PBE0 run on matlockite-type barium fluorochloride [No. 129] finished: volume = 23.6 Å³/atom; vs experiment: volume 23.25 Å³/atom (diffraction)
LDA run on orthorhombic CuGeO3 [Pmma] finished: volume = 11.4 Å³/atom; vs experiment: volume 11.95 Å³/atom (diffraction)
BLYP run on monoclinic GaTe [C2/m] (remark: it relaxed far from the starting structure) finished: volume = 58.0 Å³/atom; vs experiment: volume 29.94 Å³/atom (diffraction)
optB86b-vdW run on hcp Tb [P63/mmc] finished: volume = 30.9 Å³/atom; vs experiment: volume 31.97 Å³/atom (diffraction)
PBEsol run on Zr5Pb3 [No. 193] finished: volume = 22.9 Å³/atom; vs experiment: volume 23.04 Å³/atom (diffraction)
BLYP run on matlockite-type lead fluorobromide (remark: it relaxed far from the starting structure) finished: volume = 40.8 Å³/atom; vs experiment: volume 22.10 Å³/atom (diffraction)
PBE run on spinel manganese ferrite finished: volume = 10.8 Å³/atom; vs experiment: volume 10.96 Å³/atom (diffraction)
r²SCAN+D3 run on La3Te4 [No. 220] finished: volume = 32.1 Å³/atom; vs experiment: volume 31.79 Å³/atom (diffraction)
revPBE+D3 run on lithium molybdate (Li2MoO4) [No. 148] finished: volume = 13.5 Å³/atom; vs experiment: volume 13.49 Å³/atom (150 K, diffraction)
PBE+D3 run on β-germanium disulfide finished: volume = 25.5 Å³/atom; vs experiment: volume 25.78 Å³/atom (diffraction)
RPBE run on LaAl [No. 63] finished: volume = 27.3 Å³/atom
LDA run on InPS4 [No. 82] finished: volume = 22.6 Å³/atom; vs experiment: volume 23.87 Å³/atom (diffraction)